Simulation summary

Task: estimate the DFT-r2SCAN result for RuNb3O8 in R-3.
Answer: volume 10.7 Å³/atom

Task: estimate the DFT (LDA) result for Sn2Si3C4Ge in R3m ((0001) plane strained biaxially by +0.5%).
Answer: volume 14.0 Å³/atom

Task: estimate the PET-OMat-S (machine-learned potential) result for Tl2Cu2SnS4 in Ibam ((100) plane strained biaxially by +1.2%).
Answer: volume 23.7 Å³/atom
Experimentally, unstrained Tl2Cu2SnS4 (Ibam) has a volume of 22.58 Å³/atom (175 K, diffraction).

Q: What does PET-OMat-S+D3(BJ) (machine-learned potential) give for Cs2Li2SiO4 in P-1 (-3.6% biaxial strain in the (100) plane)?
A: The volume is 15.2 Å³/atom.

Task: estimate the DFT-PBE result for Tm2Co17B3 in R-3m.
Answer: volume 11.8 Å³/atom

Q: What does DFT-PBE give for SrSnS3 in Amm2 (at p = 1.5 GPa)?
A: The volume is 24.8 Å³/atom.

Q: What does AM05 give for MgYAuPb in F-43m ((001) plane strained biaxially by -1%)?
A: The volume is 22.5 Å³/atom.

Q: What does AM05 give for AgInSn2 in C2/m?
A: The volume is 24.2 Å³/atom.

Q: What does MACE-MPA-0 (machine-learned potential) give for RbKCl2 in P4/mmm (ε_[100] = +1%, uniaxial)?
A: The volume is 35.2 Å³/atom.

Q: What does rVV10 give for GaP in I4mm (at p = 1.5 GPa)?
A: The volume is 18.6 Å³/atom.
Experiment gives GaP (F-43m) at ambient pressure a volume of 20.24 Å³/atom (diffraction).

Task: estimate the DFT-PBEsol result for NbWV2Si4 in Pmm2.
Answer: volume 14.0 Å³/atom

Q: What does PBE+U give for Zr3TiSe8 in Pmm2?
A: The volume is 23.9 Å³/atom.